Relaxed structures from a DFT study of Au on B's site in BN (F-43m)

They can include metastable forms and reference structures, such as a clean host or a free molecule. Learned potentials proposed many of the starting structures, and made any amorphous part.

A periodic cell (AuB63N64, charge +3, atomic moments summing to 0.8 μB), relaxed in r2SCAN with forces of up to 0.16 eV/Å left:
128
Lattice="-7.2194 0 7.2194 0 7.2194 7.2194 -7.2194 7.2194 0" pbc="T T T"
B -3.613 3.606 0.007
Au -7.222 7.217 0.013
B -1.817 3.618 1.811
B -3.602 5.402 1.811
B -5.353 7.207 1.853
N -2.711 2.704 2.704
N -4.516 4.508 2.703
N -6.326 6.319 2.699
N -8.12 8.114 2.699
B -3.615 0.015 3.608
B -1.816 1.81 3.614
B -7.208 3.605 3.608
B -3.614 3.607 3.606
B -0.02 3.609 3.608
B -9.032 5.407 3.626
B -5.411 5.402 3.613
B -1.814 5.405 3.602
B -7.223 7.216 3.619
B -3.611 7.197 3.608
B -5.415 9.025 3.626
N -4.516 2.704 4.508
N -6.32 4.51 4.506
N -2.711 4.508 4.508
N -8.127 6.313 4.506
N -4.517 6.313 4.505
N -9.93 8.119 4.505
N -6.32 8.119 4.506
N -8.126 9.922 4.506
B -5.358 0.002 5.355
B -3.603 1.809 5.4
B -9.035 3.626 5.412
B -5.412 3.617 5.401
B -1.815 3.596 5.401
B -0.005 5.35 5.354
B -10.813 5.405 5.413
B -7.221 5.416 5.414
B -3.625 5.404 5.4
B -9.024 7.219 5.414
B -5.422 7.214 5.414
B -1.869 7.211 5.355
B -7.226 9.016 5.414
B -3.634 9.028 5.412
B -5.412 10.806 5.412
N -6.323 2.71 6.314
N -8.126 4.512 6.312
N -4.516 4.509 6.309
N -9.928 6.314 6.312
N -6.32 6.314 6.312
N -2.717 6.315 6.313
N -11.73 8.117 6.313
N -8.126 8.118 6.313
N -4.518 8.119 6.313
N -9.93 9.924 6.309
N -6.321 9.92 6.312
N -8.123 11.723 6.314
B -5.357 1.863 7.19
B -7.225 3.626 7.217
B -3.613 3.607 7.184
B -1.87 5.349 7.191
B -9.025 5.415 7.221
B -5.423 5.416 7.214
B -10.815 7.215 7.217
B -7.223 7.216 7.217
B -3.632 7.217 7.216
B -9.024 9.017 7.214
B -5.422 9.017 7.221
B -1.879 9.091 7.216
B -7.222 10.807 7.217
B -5.348 12.56 7.216
N -8.124 2.711 8.114
N -9.93 4.509 8.121
N -6.319 4.511 8.119
N -11.729 6.315 8.115
N -8.125 6.314 8.119
N -4.518 6.313 8.118
N -9.929 8.119 8.119
N -6.321 8.118 8.119
N -2.718 8.118 8.115
N -8.127 9.921 8.119
N -4.517 9.923 8.12
N -11.705 9.954 8.137
N -9.961 11.698 8.137
N -6.322 11.722 8.114
N -13.334 8.326 8.306
N -8.332 13.324 8.307
B -5.418 3.631 9.027
B -7.227 5.416 9.02
B -3.639 5.41 9.026
B -9.024 7.213 9.02
B -5.423 7.219 9.02
B -10.809 9.022 9.026
B -7.22 9.016 9.02
B -3.625 9.03 9.031
B -9.029 10.801 9.027
B -5.411 10.814 9.03
B -7.229 1.868 9.074
B -1.873 7.226 9.072
B -7.217 12.564 9.075
N -8.127 4.511 9.925
N -9.929 6.312 9.925
N -6.321 6.314 9.925
N -8.125 8.118 9.925
N -4.517 8.12 9.925
N -9.93 9.923 9.925
N -6.32 9.922 9.926
N -11.736 11.728 9.925
N -11.704 8.132 9.952
N -13.529 9.954 9.951
N -8.138 11.697 9.951
N -9.961 13.52 9.95
B -5.417 5.408 10.808
B -7.223 7.216 10.815
B -9.03 9.024 10.808
B -5.413 9.027 10.821
B -10.833 10.826 10.827
N -8.121 6.318 11.734
N -9.958 8.134 11.703
N -6.325 8.115 11.734
N -11.735 9.924 11.727
N -8.139 9.951 11.703
N -13.527 11.699 11.702
N -9.931 11.728 11.728
N -11.708 13.518 11.703
B -7.221 9.083 12.573
N -8.336 8.331 13.348
N -13.33 13.321 13.349
N -9.963 9.956 13.528
N -11.702 11.695 13.528

A periodic cell (AuB139N140, atomic moments summing to 1.6 μB), relaxed in r2SCAN with forces of up to 0.16 eV/Å left:
280
Lattice="0 -10.829 -7.2194 10.829 7.2194 0 7.2194 0 10.829" pbc="T T T"
N 2.75 -8.082 -6.312
N 1.098 -9.731 -6.116
N 9.733 -4.708 -6.117
B 3.63 -9.018 -5.404
B 1.815 -7.2 -5.408
B 5.416 -7.222 -5.413
B 7.201 -5.424 -5.405
B 8.975 -3.622 -5.373
B 10.842 -1.753 -5.372
N 2.749 -9.922 -4.471
N 0.907 -8.079 -4.474
N 4.521 -8.12 -4.506
N 2.716 -6.311 -4.513
N 6.312 -6.323 -4.507
N 4.519 -4.513 -4.517
N 8.082 -4.518 -4.475
N 6.317 -2.706 -4.515
N 9.926 -2.707 -4.512
B 1.812 -9.013 -3.594
B 3.613 -7.218 -3.61
B 7.218 -7.225 -3.604
B 1.81 -5.416 -3.614
B 5.414 -5.416 -3.609
B 9.014 -5.425 -3.591
B 3.62 -3.615 -3.618
B 7.204 -3.609 -3.596
B 10.826 -3.609 -3.61
B 9.021 -1.8 -3.61
B 10.828 0.021 -3.594
N 2.709 -8.114 -2.703
N 6.319 -8.125 -2.704
N 4.514 -6.319 -2.711
N 8.118 -6.324 -2.698
N 2.72 -4.525 -2.717
N 6.312 -4.512 -2.703
N 9.923 -4.514 -2.706
N 4.529 -2.717 -2.717
N 8.12 -2.705 -2.706
N 11.727 -2.704 -2.711
N 6.32 -0.903 -2.71
N 9.923 -0.897 -2.706
N 8.12 0.903 -2.709
N 11.731 0.915 -2.7
B 3.607 -9.02 -1.807
B 5.415 -7.216 -1.81
B 3.617 -5.42 -1.808
B 7.218 -5.411 -1.806
B 10.827 -5.417 -1.803
B 1.827 -3.636 -1.817
B 5.421 -3.616 -1.804
B 9.023 -3.608 -1.805
B 12.627 -3.609 -1.811
B 3.64 -1.827 -1.817
B 7.221 -1.804 -1.805
B 10.824 -1.801 -1.807
B 5.418 -0.003 -1.808
B 9.021 0.002 -1.804
B 12.631 0.007 -1.803
B 7.219 1.803 -1.806
B 10.828 1.81 -1.803
N 1.163 -1.167 -1.1
N 4.504 -8.111 -0.913
N 8.123 -8.124 -0.9
N 2.705 -6.312 -0.905
N 6.321 -6.308 -0.915
N 9.926 -6.319 -0.901
N 4.53 -4.529 -0.904
N 8.124 -4.511 -0.904
N 11.728 -4.512 -0.905
N 2.777 -2.776 -0.908
N 6.321 -2.709 -0.903
N 9.925 -2.705 -0.905
N 13.519 -2.703 -0.918
N 4.52 -0.909 -0.905
N 8.121 -0.901 -0.902
N 11.725 -0.897 -0.907
N 6.316 0.9 -0.903
N 9.923 0.905 -0.903
N 8.118 2.703 -0.904
N 11.735 2.706 -0.904
N 9.931 4.504 -0.9
B 5.4 -9.008 -0.022
B 3.602 -7.21 -0.005
B 7.218 -7.2 -0.02
B 5.422 -5.415 -0.005
B 9.026 -5.413 0
B 12.63 -5.414 -0.001
B 3.641 -3.639 -0.002
B 7.222 -3.61 0
B 10.827 -3.608 -0.003
B 14.414 -3.604 -0.024
B 1.881 -1.881 -0.025
B 5.42 -1.81 0.001
B 9.023 -1.804 -0.001
B 12.623 -1.799 -0.008
B 3.618 -0.008 0.002
B 7.219 -0.002 0
B 10.823 0.003 -0.002
B 5.412 1.798 -0.001
B 9.02 1.803 0.001
B 12.633 1.807 0
B 7.2 3.59 0
B 10.831 3.603 0.003
B 8.974 5.364 0.018
N 15.285 -2.693 0.85
N 6.304 -8.068 0.852
N 4.503 -6.302 0.894
N 8.124 -6.313 0.899
N 11.73 -6.318 0.901
N 2.709 -4.514 0.903
N 6.321 -4.512 0.902
N 9.928 -4.51 0.9
N 13.53 -4.511 0.896
N 4.522 -2.714 0.906
N 8.123 -2.707 0.902
N 11.728 -2.704 0.898
N 2.722 -0.909 0.903
N 6.319 -0.904 0.903
N 9.924 -0.901 0.901
N 13.517 -0.889 0.891
N 4.515 0.898 0.906
N 8.119 0.9 0.904
N 11.723 0.908 0.9
N 6.307 2.695 0.903
N 9.921 2.704 0.906
N 8.08 4.471 0.909
N 11.734 4.499 0.902
B 7.175 -8.961 1.759
B 5.393 -7.19 1.793
B 9.025 -7.217 1.803
B 7.221 -5.412 1.802
B 10.83 -5.412 1.801
B 5.419 -3.61 1.807
B 9.025 -3.609 1.803
B 12.631 -3.606 1.799
B 16.179 -3.564 1.757
B 3.618 -1.809 1.808
B 7.221 -1.806 1.806
B 10.827 -1.803 1.803
B 14.409 -1.78 1.79
B 1.854 0.012 1.849
B 5.417 -0.005 1.809
B 9.023 -0.001 1.805
B 12.621 0.011 1.801
B 7.215 1.796 1.808
B 10.824 1.805 1.807
B 14.43 1.813 1.805
B 9.012 3.588 1.817
B 12.633 3.605 1.807
B 10.814 5.365 1.85
N 6.054 -9.663 2.506
N 8.117 -8.114 2.709
N 6.312 -6.309 2.703
N 9.931 -6.314 2.703
N 4.51 -4.509 2.707
N 8.124 -4.512 2.706
N 11.734 -4.51 2.703
N 15.333 -4.505 2.708
N 6.321 -2.709 2.709
N 9.927 -2.707 2.705
N 13.53 -2.7 2.7
N 4.519 -0.907 2.713
N 8.123 -0.904 2.708
N 11.727 -0.898 2.704
N 15.27 -0.83 2.7
N 6.317 0.897 2.711
N 9.923 0.901 2.709
N 13.512 0.925 2.707
N 8.115 2.695 2.715
N 11.724 2.709 2.712
N 9.919 4.471 2.748
N 13.536 4.511 2.708
N 11.729 6.318 2.71
B 9.075 -8.975 3.628
B 7.215 -7.212 3.608
B 10.849 -7.202 3.608
B 5.41 -5.409 3.609
B 9.028 -5.414 3.605
B 12.639 -5.41 3.606
B 7.221 -3.61 3.609
B 10.832 -3.609 3.603
B 14.432 -3.602 3.608
B 5.419 -1.808 3.612
B 9.026 -1.806 3.608
B 12.632 -1.799 3.604
B 16.167 -1.726 3.58
B 3.629 -0.001 3.629
B 7.22 -0.005 3.613
B 10.827 0.001 3.61
B 14.406 0.036 3.604
B 5.42 1.802 3.616
B 9.022 1.796 3.617
B 12.623 1.815 3.611
B 10.824 3.592 3.631
B 14.437 3.611 3.611
B 12.635 5.412 3.613
N 8.125 -6.316 4.508
N 11.744 -6.308 4.51
N 6.317 -4.512 4.51
N 9.932 -4.514 4.505
N 13.537 -4.511 4.511
N 4.512 -2.708 4.512
N 8.125 -2.71 4.51
N 11.735 -2.708 4.505
N 15.328 -2.7 4.508
N 6.32 -0.905 4.516
N 9.928 -0.905 4.511
N 13.531 -0.893 4.508
N 17.14 -0.886 4.51
N 4.522 0.902 4.524
N 8.121 0.896 4.516
N 11.729 0.904 4.513
N 15.333 0.915 4.514
N 9.925 2.695 4.525
N 13.533 2.712 4.515
N 11.731 4.51 4.517
N 13.538 6.316 4.514
B 7.22 -5.418 5.408
B 10.836 -5.411 5.41
B 5.415 -3.608 5.413
B 9.029 -3.616 5.404
B 12.637 -3.608 5.411
B 7.222 -1.809 5.414
B 10.837 -1.808 5.404
B 14.433 -1.799 5.411
B 5.419 -0.002 5.421
B 9.027 -0.005 5.416
B 12.637 0.002 5.409
B 16.239 0.01 5.414
B 7.221 1.802 5.419
B 10.828 1.799 5.421
B 14.437 1.812 5.416
B 9.024 3.602 5.421
B 12.633 3.611 5.419
B 14.439 5.413 5.415
N 8.126 -4.526 6.301
N 6.318 -2.71 6.314
N 9.938 -2.718 6.301
N 8.127 -0.909 6.316
N 11.746 -0.904 6.302
N 15.339 -0.899 6.315
N 6.317 0.904 6.319
N 9.929 0.897 6.319
N 13.537 0.906 6.315
N 17.143 0.909 6.319
N 11.731 2.706 6.32
N 15.341 2.713 6.318
N 13.536 4.514 6.319
N 15.339 6.316 6.316
B 7.224 -3.632 7.196
B 9.042 -1.823 7.195
B 12.642 -1.806 7.211
B 7.222 -0.002 7.222
B 10.854 -0.007 7.199
B 14.438 0.002 7.217
B 9.024 1.799 7.224
B 12.637 1.806 7.219
B 16.241 1.807 7.219
B 10.829 3.607 7.221
B 14.439 3.612 7.22
B 16.246 5.416 7.221
N 8.136 -2.762 8.07
N 6.324 -0.896 8.126
N 9.982 -0.918 8.072
N 8.116 0.893 8.128
N 11.738 0.901 8.118
N 9.926 2.703 8.124
N 13.538 2.708 8.122
N 17.144 2.705 8.118
N 15.343 4.515 8.124
B 7.263 -1.87 8.977
B 9.089 -0.046 8.979
B 10.834 1.802 9.023
B 12.634 3.61 9.021
B 16.244 3.607 9.023
B 14.435 5.417 9.021
N 9.936 0.894 9.93
N 11.735 2.708 9.924
N 13.534 4.511 9.924
Au 7.217 0.001 10.736

A periodic cell (AuB139N140, charge +2, atomic moments summing to 1.7 μB), relaxed in r2SCAN with forces of up to 0.17 eV/Å left:
280
Lattice="0 -10.829 -7.2194 10.829 7.2194 0 7.2194 0 10.829" pbc="T T T"
N 2.744 -8.088 -6.309
N 1.094 -9.744 -6.131
N 9.714 -4.72 -6.082
B 3.635 -9.018 -5.406
B 1.815 -7.196 -5.41
B 5.415 -7.221 -5.414
B 7.192 -5.425 -5.4
B 10.819 -1.751 -5.36
B 8.952 -3.616 -5.344
N 2.742 -9.918 -4.477
N 0.913 -8.09 -4.482
N 4.519 -8.121 -4.508
N 2.713 -6.311 -4.513
N 6.309 -6.323 -4.505
N 4.516 -4.512 -4.515
N 8.075 -4.52 -4.466
N 6.316 -2.705 -4.512
N 9.924 -2.708 -4.505
B 1.812 -9.017 -3.586
B 3.611 -7.218 -3.609
B 7.217 -7.226 -3.603
B 1.806 -5.415 -3.613
B 5.41 -5.415 -3.607
B 9.011 -5.428 -3.581
B 3.617 -3.612 -3.617
B 7.194 -3.605 -3.585
B 10.825 -3.612 -3.595
B 9.012 -1.795 -3.597
B 10.818 0.021 -3.59
N 2.708 -8.117 -2.703
N 6.318 -8.124 -2.704
N 4.511 -6.318 -2.709
N 8.117 -6.323 -2.697
N 2.715 -4.521 -2.714
N 6.308 -4.511 -2.699
N 9.924 -4.514 -2.704
N 4.524 -2.712 -2.714
N 8.117 -2.703 -2.703
N 11.729 -2.705 -2.708
N 6.318 -0.901 -2.708
N 9.923 -0.897 -2.705
N 8.12 0.904 -2.708
N 11.732 0.91 -2.702
B 3.608 -9.024 -1.806
B 5.415 -7.216 -1.811
B 3.613 -5.42 -1.805
B 7.217 -5.409 -1.803
B 10.83 -5.418 -1.8
B 1.821 -3.638 -1.815
B 5.417 -3.612 -1.8
B 9.021 -3.606 -1.799
B 12.629 -3.613 -1.806
B 3.642 -1.818 -1.819
B 7.219 -1.8 -1.8
B 10.823 -1.801 -1.8
B 5.421 0.001 -1.809
B 9.018 0.003 -1.801
B 12.63 0.004 -1.799
B 7.217 1.802 -1.808
B 10.823 1.807 -1.802
N 1.141 -1.108 -1.11
N 4.506 -8.115 -0.912
N 8.125 -8.121 -0.904
N 2.705 -6.314 -0.903
N 6.318 -6.308 -0.913
N 9.928 -6.317 -0.902
N 4.521 -4.521 -0.902
N 8.123 -4.51 -0.903
N 11.73 -4.512 -0.905
N 2.755 -2.754 -0.913
N 6.318 -2.706 -0.901
N 9.926 -2.705 -0.904
N 13.525 -2.705 -0.913
N 4.517 -0.905 -0.905
N 8.12 -0.9 -0.9
N 11.726 -0.899 -0.904
N 6.316 0.902 -0.903
N 9.923 0.906 -0.902
N 8.118 2.706 -0.903
N 11.733 2.708 -0.903
N 9.93 4.513 -0.897
B 5.404 -9.009 -0.029
B 3.603 -7.213 -0.004
B 7.224 -7.194 -0.025
B 5.42 -5.412 -0.003
B 9.029 -5.409 -0.002
B 12.631 -5.416 -0.004
B 3.635 -3.634 0.005
B 7.222 -3.608 0.001
B 10.828 -3.608 -0.001
B 14.414 -3.613 -0.025
B 1.877 -1.875 -0.007
B 5.422 -1.808 0.003
B 9.023 -1.803 0.002
B 12.623 -1.802 -0.005
B 3.626 -0.004 -0.002
B 7.22 -0.001 0.001
B 10.823 0.002 0.001
B 5.415 1.8 -0.004
B 9.019 1.801 0.001
B 12.632 1.803 0.004
B 7.194 3.585 -0.004
B 10.829 3.597 0.004
B 8.955 5.349 0.009
N 6.308 -8.075 0.855
N 4.506 -6.305 0.897
N 8.126 -6.312 0.897
N 11.733 -6.316 0.899
N 2.708 -4.513 0.904
N 6.32 -4.512 0.903
N 9.929 -4.509 0.9
N 13.534 -4.512 0.897
N 4.519 -2.712 0.905
N 8.123 -2.707 0.902
N 11.73 -2.705 0.899
N 15.299 -2.693 0.86
N 2.717 -0.905 0.901
N 6.317 -0.903 0.904
N 9.925 -0.901 0.902
N 13.523 -0.894 0.895
N 4.513 0.9 0.904
N 8.12 0.901 0.904
N 11.726 0.906 0.902
N 6.307 2.696 0.904
N 9.922 2.706 0.906
N 8.081 4.472 0.915
N 11.729 4.509 0.902
B 7.21 -8.954 1.734
B 16.177 -3.598 1.738
B 5.401 -7.189 1.791
B 9.035 -7.206 1.792
B 7.224 -5.409 1.801
B 10.832 -5.409 1.798
B 5.421 -3.611 1.809
B 9.026 -3.607 1.802
B 12.629 -3.607 1.799
B 3.625 -1.817 1.815
B 7.222 -1.806 1.805
B 10.826 -1.803 1.803
B 14.407 -1.787 1.791
B 5.421 -0.006 1.808
B 9.024 -0.002 1.805
B 12.623 0.007 1.804
B 7.216 1.794 1.807
B 10.826 1.801 1.809
B 14.434 1.81 1.807
B 9.011 3.58 1.822
B 12.639 3.6 1.814
B 1.863 -0.011 1.864
B 10.818 5.346 1.876
N 6.104 -9.693 2.495
N 8.122 -8.115 2.705
N 6.316 -6.313 2.704
N 9.933 -6.314 2.702
N 4.512 -4.511 2.708
N 8.125 -4.512 2.705
N 11.735 -4.511 2.703
N 15.339 -4.507 2.71
N 6.321 -2.709 2.709
N 9.928 -2.707 2.705
N 13.534 -2.703 2.702
N 4.517 -0.907 2.712
N 8.122 -0.903 2.707
N 11.73 -0.9 2.705
N 15.293 -0.853 2.696
N 6.316 0.897 2.71
N 9.925 0.901 2.709
N 13.523 0.916 2.707
N 8.115 2.695 2.715
N 11.729 2.707 2.711
N 13.537 4.51 2.709
N 11.73 6.315 2.715
N 9.917 4.465 2.755
B 9.086 -8.965 3.598
B 7.219 -7.205 3.605
B 10.853 -7.197 3.598
B 5.412 -5.409 3.609
B 9.028 -5.409 3.603
B 12.636 -5.41 3.603
B 7.222 -3.61 3.607
B 10.831 -3.608 3.603
B 14.425 -3.604 3.609
B 5.421 -1.811 3.612
B 9.026 -1.805 3.606
B 12.629 -1.799 3.606
B 16.17 -1.732 3.599
B 3.632 -0.011 3.632
B 7.222 -0.006 3.611
B 10.829 0.001 3.609
B 14.412 0.03 3.61
B 5.421 1.801 3.614
B 9.024 1.795 3.616
B 12.629 1.81 3.613
B 10.83 3.583 3.638
B 14.442 3.607 3.614
B 12.641 5.403 3.624
N 8.125 -6.317 4.509
N 11.741 -6.309 4.511
N 6.318 -4.513 4.51
N 9.93 -4.513 4.506
N 13.537 -4.511 4.512
N 4.513 -2.709 4.513
N 8.124 -2.709 4.51
N 11.735 -2.707 4.506
N 15.335 -2.706 4.51
N 6.319 -0.906 4.515
N 9.929 -0.903 4.51
N 13.535 -0.896 4.508
N 17.145 -0.895 4.508
N 4.52 0.902 4.521
N 8.122 0.897 4.515
N 11.732 0.904 4.512
N 15.337 0.91 4.513
N 9.927 2.694 4.525
N 13.536 2.71 4.514
N 11.733 4.508 4.518
N 13.539 6.314 4.515
B 7.216 -5.414 5.409
B 10.834 -5.408 5.409
B 5.414 -3.612 5.411
B 9.028 -3.613 5.403
B 12.632 -3.605 5.412
B 7.222 -1.81 5.409
B 10.836 -1.805 5.403
B 14.427 -1.794 5.418
B 5.419 -0.006 5.416
B 9.029 -0.002 5.409
B 12.638 0.005 5.409
B 16.232 0.014 5.42
B 7.224 1.804 5.412
B 10.833 1.8 5.418
B 14.437 1.811 5.416
B 9.027 3.605 5.419
B 12.637 3.608 5.419
B 14.44 5.408 5.415
N 8.125 -4.521 6.306
N 6.317 -2.711 6.314
N 9.936 -2.714 6.303
N 8.127 -0.906 6.315
N 11.745 -0.902 6.303
N 15.339 -0.9 6.316
N 6.318 0.904 6.317
N 9.932 0.9 6.316
N 13.539 0.906 6.316
N 17.143 0.905 6.318
N 11.735 2.707 6.318
N 15.341 2.71 6.318
N 13.538 4.512 6.319
N 15.34 6.314 6.315
B 7.216 -3.632 7.195
B 9.043 -1.817 7.188
B 12.64 -1.801 7.213
B 7.225 0 7.205
B 10.859 0.002 7.192
B 14.436 0.005 7.221
B 9.034 1.81 7.208
B 12.64 1.808 7.216
B 16.236 1.806 7.219
B 10.834 3.612 7.215
B 14.437 3.608 7.217
B 16.239 5.407 7.209
N 8.138 -2.746 8.083
N 6.322 -0.897 8.12
N 9.977 -0.912 8.074
N 8.123 0.9 8.117
N 11.739 0.905 8.117
N 9.93 2.708 8.119
N 13.539 2.709 8.121
N 17.143 2.707 8.12
N 15.342 4.513 8.122
B 7.231 -1.866 8.962
B 9.098 -0.009 8.953
B 10.845 1.813 9.011
B 12.636 3.611 9.016
B 16.235 3.601 9.018
B 14.429 5.409 9.014
N 9.937 0.9 9.925
N 11.736 2.71 9.923
N 13.536 4.511 9.923
Au 18.031 7.202 10.81

A periodic cell (AuB139N140, charge -2), relaxed in r2SCAN with forces of up to 0.12 eV/Å left:
280
Lattice="0 -10.829 -7.2194 10.829 7.2194 0 7.2194 0 10.829" pbc="T T T"
N 2.77 -8.064 -6.31
N 1.142 -9.687 -6.077
N 9.686 -4.752 -6.078
B 3.625 -9.013 -5.397
B 1.822 -7.204 -5.404
B 5.416 -7.221 -5.407
B 7.206 -5.428 -5.399
B 8.992 -3.651 -5.382
B 10.872 -1.77 -5.382
N 0.91 -8.059 -4.454
N 4.525 -8.117 -4.498
N 2.722 -6.304 -4.507
N 6.309 -6.325 -4.499
N 4.521 -4.511 -4.515
N 8.064 -4.519 -4.453
N 6.319 -2.706 -4.514
N 9.928 -2.707 -4.5
N 2.766 -9.919 -4.449
B 1.816 -9.007 -3.594
B 3.615 -7.214 -3.605
B 7.216 -7.226 -3.598
B 1.813 -5.413 -3.611
B 5.414 -5.415 -3.605
B 9.009 -5.429 -3.591
B 3.621 -3.613 -3.616
B 7.202 -3.615 -3.592
B 10.825 -3.608 -3.615
B 9.03 -1.809 -3.614
B 10.836 0.025 -3.59
N 2.712 -8.107 -2.695
N 6.318 -8.124 -2.698
N 4.514 -6.315 -2.705
N 8.114 -6.327 -2.69
N 2.721 -4.521 -2.716
N 6.305 -4.51 -2.694
N 9.92 -4.516 -2.7
N 4.529 -2.715 -2.717
N 8.118 -2.704 -2.701
N 11.728 -2.7 -2.706
N 6.321 -0.904 -2.711
N 9.924 -0.894 -2.702
N 8.121 0.9 -2.709
N 11.732 0.924 -2.692
B 3.608 -9.016 -1.803
B 5.414 -7.214 -1.805
B 3.615 -5.415 -1.806
B 7.215 -5.411 -1.804
B 10.825 -5.417 -1.804
B 1.82 -3.623 -1.818
B 5.415 -3.614 -1.801
B 9.022 -3.609 -1.806
B 12.625 -3.605 -1.814
B 3.629 -1.82 -1.819
B 7.221 -1.805 -1.805
B 10.826 -1.799 -1.809
B 5.416 -0.004 -1.807
B 9.023 0.002 -1.804
B 12.633 0.013 -1.801
B 7.22 1.802 -1.804
B 10.83 1.817 -1.799
N 1.141 -1.143 -1.141
N 4.504 -8.108 -0.911
N 8.123 -8.124 -0.9
N 2.705 -6.308 -0.902
N 6.319 -6.304 -0.915
N 9.925 -6.32 -0.898
N 4.525 -4.524 -0.9
N 8.122 -4.51 -0.9
N 11.727 -4.511 -0.903
N 2.767 -2.765 -0.91
N 6.319 -2.707 -0.9
N 9.925 -2.704 -0.902
N 13.517 -2.702 -0.92
N 4.52 -0.909 -0.906
N 8.12 -0.901 -0.899
N 11.725 -0.893 -0.904
N 6.316 0.898 -0.902
N 9.922 0.906 -0.9
N 8.115 2.7 -0.902
N 11.733 2.711 -0.901
N 9.926 4.5 -0.9
B 5.401 -9.009 -0.013
B 3.603 -7.208 -0.004
B 7.214 -7.201 -0.017
B 5.418 -5.414 -0.004
B 9.024 -5.415 0.002
B 12.631 -5.414 0.001
B 3.628 -3.627 -0.005
B 7.22 -3.609 0
B 10.828 -3.608 -0.003
B 14.416 -3.601 -0.022
B 1.837 -1.837 -0.041
B 5.413 -1.807 0.001
B 9.024 -1.803 -0.001
B 12.625 -1.797 -0.009
B 3.605 -0.004 0.001
B 7.216 -0.001 0.002
B 10.824 0.007 -0.001
B 5.406 1.796 0.004
B 9.019 1.807 0.003
B 12.631 1.815 0
B 7.197 3.587 0.009
B 10.826 3.618 0.003
B 8.989 5.381 0.043
N 6.31 -8.062 0.844
N 15.28 -2.698 0.841
N 4.502 -6.3 0.895
N 8.125 -6.311 0.898
N 11.729 -6.319 0.901
N 2.705 -4.51 0.904
N 6.319 -4.51 0.902
N 9.928 -4.508 0.9
N 13.529 -4.511 0.896
N 4.519 -2.711 0.905
N 8.123 -2.706 0.904
N 11.728 -2.703 0.897
N 2.719 -0.902 0.902
N 6.317 -0.904 0.906
N 9.924 -0.901 0.903
N 13.518 -0.888 0.891
N 4.513 0.899 0.91
N 8.117 0.899 0.907
N 11.723 0.909 0.901
N 6.3 2.688 0.908
N 9.917 2.703 0.909
N 8.061 4.451 0.912
N 11.726 4.502 0.902
B 7.178 -8.991 1.772
B 5.401 -7.201 1.79
B 9.02 -7.224 1.811
B 7.22 -5.416 1.803
B 10.831 -5.414 1.804
B 5.414 -3.608 1.805
B 9.026 -3.61 1.804
B 12.636 -3.606 1.8
B 16.21 -3.567 1.77
B 3.605 -1.799 1.801
B 7.219 -1.806 1.806
B 10.829 -1.803 1.802
B 14.421 -1.787 1.787
B 1.837 0.043 1.84
B 5.411 -0.003 1.811
B 9.022 0 1.807
B 12.624 0.012 1.8
B 7.21 1.796 1.813
B 10.821 1.81 1.807
B 14.428 1.815 1.802
B 9.006 3.592 1.823
B 12.622 3.618 1.8
B 10.784 5.382 1.841
N 6.077 -9.687 2.467
N 8.122 -8.11 2.708
N 6.313 -6.309 2.701
N 9.935 -6.312 2.704
N 4.508 -4.508 2.706
N 8.125 -4.512 2.705
N 11.735 -4.51 2.702
N 15.329 -4.509 2.707
N 6.321 -2.709 2.709
N 9.929 -2.707 2.705
N 13.532 -2.7 2.698
N 4.518 -0.906 2.716
N 8.123 -0.905 2.709
N 11.729 -0.898 2.703
N 15.282 -0.84 2.695
N 6.315 0.896 2.716
N 9.923 0.899 2.711
N 13.516 0.922 2.705
N 8.11 2.689 2.722
N 11.722 2.707 2.713
N 13.532 4.515 2.707
N 11.727 6.32 2.722
N 9.915 4.452 2.77
B 7.22 -7.224 3.606
B 10.854 -7.2 3.617
B 5.413 -5.413 3.606
B 9.03 -5.419 3.607
B 12.646 -5.409 3.61
B 7.222 -3.613 3.609
B 10.836 -3.611 3.604
B 14.447 -3.606 3.606
B 5.415 -1.806 3.612
B 9.027 -1.808 3.61
B 12.639 -1.802 3.602
B 16.211 -1.769 3.564
B 3.629 0.007 3.635
B 7.218 -0.005 3.616
B 10.829 0 3.61
B 14.419 0.025 3.597
B 5.419 1.804 3.623
B 9.019 1.795 3.621
B 12.623 1.814 3.607
B 10.817 3.59 3.635
B 14.432 3.614 3.607
B 12.625 5.422 3.608
B 9.06 -8.992 3.652
N 8.129 -6.316 4.508
N 11.753 -6.302 4.513
N 6.318 -4.513 4.508
N 9.936 -4.514 4.505
N 13.54 -4.511 4.514
N 4.51 -2.708 4.51
N 8.127 -2.712 4.509
N 11.738 -2.709 4.503
N 15.331 -2.707 4.506
N 6.32 -0.907 4.516
N 9.931 -0.907 4.509
N 13.536 -0.897 4.503
N 17.149 -0.888 4.508
N 4.528 0.903 4.533
N 8.12 0.893 4.519
N 11.731 0.902 4.512
N 15.337 0.912 4.51
N 9.924 2.687 4.532
N 13.533 2.71 4.513
N 11.73 4.508 4.522
N 13.538 6.316 4.519
B 7.224 -5.423 5.406
B 10.842 -5.411 5.414
B 5.415 -3.609 5.412
B 9.032 -3.619 5.406
B 12.644 -3.609 5.411
B 7.223 -1.81 5.417
B 10.841 -1.81 5.405
B 14.447 -1.81 5.402
B 5.42 0.001 5.427
B 9.027 -0.008 5.42
B 12.643 -0.003 5.404
B 16.251 -0.001 5.405
B 7.22 1.801 5.424
B 10.826 1.794 5.424
B 14.441 1.809 5.413
B 9.021 3.599 5.425
B 12.632 3.611 5.418
B 14.438 5.415 5.416
N 8.127 -4.529 6.297
N 6.318 -2.714 6.309
N 9.941 -2.719 6.298
N 8.129 -0.912 6.313
N 11.751 -0.905 6.296
N 15.344 -0.902 6.312
N 6.318 0.904 6.32
N 9.933 0.893 6.317
N 13.54 0.904 6.313
N 17.145 0.909 6.319
N 11.733 2.703 6.32
N 15.341 2.711 6.317
N 13.536 4.512 6.32
N 15.337 6.316 6.314
B 7.228 -3.632 7.196
B 9.042 -1.823 7.202
B 12.644 -1.808 7.209
B 7.223 -0.004 7.228
B 10.854 -0.012 7.2
B 14.443 -0.003 7.213
B 9.02 1.793 7.227
B 12.638 1.803 7.221
B 16.244 1.806 7.218
B 10.826 3.603 7.224
B 14.443 3.614 7.223
B 16.251 5.42 7.222
N 8.131 -2.768 8.061
N 6.32 -0.903 8.11
N 9.989 -0.914 8.062
N 8.122 0.896 8.112
N 11.741 0.9 8.117
N 9.927 2.703 8.125
N 13.54 2.707 8.122
N 17.144 2.704 8.117
N 15.344 4.514 8.124
B 7.262 -1.84 8.991
B 9.06 -0.045 8.992
B 10.828 1.795 9.032
B 12.635 3.609 9.025
B 16.249 3.613 9.031
B 14.442 5.421 9.03
N 9.941 0.897 9.93
N 11.738 2.709 9.926
N 13.533 4.508 9.925
Au 7.219 0 10.828
